First-principles data

With r2SCAN meta-GGA, we obtain for TiO2 (P42/nmc) a computed smallest direct gap of 3.060 eV. Experimentally, TiO2 (anatase, I41/amd) has a smallest direct gap of 3.98 eV (experiment quoted from earlier work).